Simulation summary

KSbF6 (R-3) was studied in HISS, where its electron effective mass m* equals 0.76 m0.

Co2NiIr2Al5 (P-1) (C2/m order) was studied in HSEsol, where its calculated bandgap equals 0.00 eV.

Within RPA@PBEsol, tetragonal MnRuSi4 (P4/mmm) (remark: doubtful: it includes the strain energy of another functional's geometry) is found to have a heat of formation of -0.30 eV/atom.

MgPt4PdSb (P4/mmm) was studied in PET-MAD-S 1.6 (machine-learned potential), where its heat of formation equals -0.52 eV/atom.

Within LDA, cubic MnAl (Pm-3m) (+2.4% biaxial strain in the (001) plane) is found to have a volume of 12.1 Å3/atom.

rhombohedral CaPb2Br6 (R-3m) was studied in rVV10, where its compression modulus equals 18 GPa.

orthorhombic K4Cu2AsSb (Amm2) (-2% uniaxial strain along [100]) was studied in r2SCAN, where its directionally averaged hole effective mass (harmonic mean) equals 1.705 m0.

monoclinic PuGe2 (C2/c) (+2.25% uniaxial strain along [001]) was studied in MACE-MPA-0 (machine-learned potential), where its volume equals 21.8 Å3/atom. Experimentally, unstrained PuGe2 (I41/amd) has a volume of 19.36 Å³/atom (diffraction).

YCo (Cmcm) (-3% uniaxial strain along [100], other dimensions held) was studied in HSE06, where its calculated bandgap equals 0.00 eV.

Within PBEsol, Os4FeGa5 (P4/mmm) is found to have a near-Fermi-level density of states (DOS, window half-width ≈ 0.2 eV) of 0.839 states/eV per atom, a spin polarization near EF of -15.90 % and a max. atomic spin moment ms of 1.034 μ_B.

rhombohedral graphite (C) (R-3m) (-1.5% uniaxial strain along [11-20]) was studied in LDA, where its volume equals 8.3 Å3/atom. In experiments on unstrained C (R-3m), the volume is 8.74 Å³/atom (diffraction).

Sc2GaAl2N5 (I-4m2) was studied in HSE06, where its calculated bandgap equals 3.25 eV.

Within PBEsol, rhombohedral BSiPN4 (R3) is found to have a heat of formation of -0.95 eV/atom.

tetragonal TiCu2Zn (P4/mmm) (on the lattice of MnCu2Zn) was studied in HSE12s, where its near-Fermi-level density of states (DOS, window half-width ≈ 0.4 eV) equals 0.574 states/eV per atom.

Within SevenNet-l3i5 (machine-learned potential), trigonal Li3AcSb2 (P-3m1) is found to have a heat of formation of -0.82 eV/atom.

hexagonal NaLiB2C2 (P-6m2) was studied in AM05, where its calculated Eg (direct) equals 1.011 eV.

Within HSE06, tetragonal Pb4SSe2Te (P-4m2) is found to have a calculated Eg (direct) of 0.944 eV.

Ni3Pt (P63/mmc) (on the lattice of Ni3Fe) was studied in PBEsol+DMFT, where its largest local d moment surviving at long times in the paramagnet equals 0.254 μ_B, its max. instantaneous d moment equals 1.037 μ_B and its quasiparticle mass enhancement equals 1.762.

orthorhombic Pt5Au (Cmmm) was studied in r2SCAN, where its length of lattice vector a equals 3.999 Å, its cell parameter along the b axis equals 11.90 Å, its c-axis lattice parameter equals 3.951 Å, its density equals 20.71 g/cm3 and its average nearest-neighbor distance equals 2.784 Å.

Within PBEsol, Re5Si (Cmmm) is found to have a calculated bandgap of 0.00 eV.

IrNi5 (C2/m) (+1.6% uniaxial strain along [001]) was studied in MS-PBEl, where its net magnetic moment μ equals 0.71 μ_B/atom.

Within LDA, rhombohedral MgZn5Se6 (R3) (on the lattice of MgCd5Se6) is found to have a calculated Eg (direct) of 0.678 eV.

Within r2SCAN, hexagonal SrGa2As2 (P63/mmc) (on the lattice of SrGa2P2) is found to have a G_VRH of 50.54 GPa, a Young's modulus (Voigt–Reuss–Hill average) of 126.8 GPa, a c11 of 155.8 GPa, a c12 of 55.92 GPa and a c13 of 51.61 GPa.

C8H18N2O4 (C2/m) (at 4 GPa) was studied in rVV10, where its volume equals 6.9 Å3/atom. Experiment gives C8H18N2O4 (C2/m) at ambient pressure a volume of 8.38 Å³/atom (298 K, diffraction).

cubic pyrochlore Pb2Ta2O7 was studied in HSE06, where its volume equals 14.0 Å3/atom.

Y2S2Te (P-3m1) was studied in HSE06, where its volume equals 26.4 Å3/atom.

Within PBEsol, Y3CoGaS7 (P63) (spins ferromagnetic) is found to have a net magnetic moment μ of 0.08 μ_B/atom.

Within r2SCAN, trigonal Ti6O (P-31m) (-3.6% biaxial strain in the (11-20) plane, other dimensions held) is found to have an average nearest-neighbor distance of 2.044 Å, a shortest center-to-vertex distance in the O coordination polyhedron of 2.031 Å and a maximum distance from O to its first-shell neighbors of 2.076 Å.

Within r2SCAN, cubic MnRhPdGa (F-43m) is found to have a near-Fermi-level density of states (DOS, window half-width ≈ 0.2 eV) of 0.433 states/eV per atom, a mean Fermi speed of 5.256 10⁵ m/s, a spin polarization near EF of -3.05 % and a max. atomic spin moment ms of 4.011 μ_B.

Within HSE06, trigonal Pb2Cd3SnS6 (P3m1) is found to have a volume of 23.0 Å3/atom.

Within r2SCAN+rVV10, HNiS2 (Pmn21) is found to have a near-Fermi-level density of states (DOS, window half-width ≈ 0.2 eV) of 0.218 states/eV per atom.

tetragonal Ba2Sc2O5 (P4/mmm) was studied in HSE06, where its heat of formation equals -3.28 eV/atom.